With PBE+U, we obtain for GaGd3Na3As4 in P6_3mc, hexagonal a total magnetic moment per atom of 2.06 Bohr magnetons per atom. With AM05, we obtain for MnSO4 in Cmcm (spins ferromagnetic) a total magnetic moment per atom of 0.83 Bohr magnetons per atom. Calculations on NbMnS4 in Amm2, orthorhombic ((100) plane strained biaxially by +2.4%, remaining dimensions unchanged) with DFT (PBE) yield a total magnetic moment per atom of 0.00 Bohr magnetons per atom. With DFT-LDA, we obtain for NiCoMn2P2 in Pmn2_1, orthorhombic a total magnetic moment per atom of 0.80 Bohr magnetons per atom. With AM05, we obtain for L10 GaMn (at a pressure of 6 GPa) a total magnetic moment per atom of 1.21 Bohr magnetons per atom. Calculations on In5RhCe in P4/mmm, tetragonal with r2SCAN meta-GGA yield a total magnetic moment per atom of 0.15 Bohr magnetons per atom. Calculations on CoMgO2 in R-3m, rhombohedral with HSE06 hybrid DFT yield a total magnetic moment per atom of 0.75 Bohr magnetons per atom. With DFT (PBEsol), we obtain for Ir3Mn in Cmcm, orthorhombic (biaxially strained by +1% in the (001) plane) a total magnetic moment per atom of 0.00 Bohr magnetons per atom. Calculations on GaCrMn4O7 in P6_3/mmc, hexagonal with PBE+U yield a total magnetic moment per atom of 0.00 Bohr magnetons per atom. Calculations on CuPtCo in P3m1, trigonal with DFT (PBEsol) yield a total magnetic moment per atom of 0.64 Bohr magnetons per atom. With r2SCAN meta-GGA, we obtain for PdNi3 in Pmmn, orthorhombic (ferromagnetically ordered) a total magnetic moment per atom of 0.66 Bohr magnetons per atom. Experimentally, Ni0.75Pd0.25 (alloy, Fm-3m) has a saturation moment per atom of 0.59 μB. Calculations on Ni4EuBaP4 in C2/m, monoclinic (biaxially strained by -1.2% in the (100) plane) with DFT (PBEsol) yield a total magnetic moment per atom of 0.69 Bohr magnetons per atom.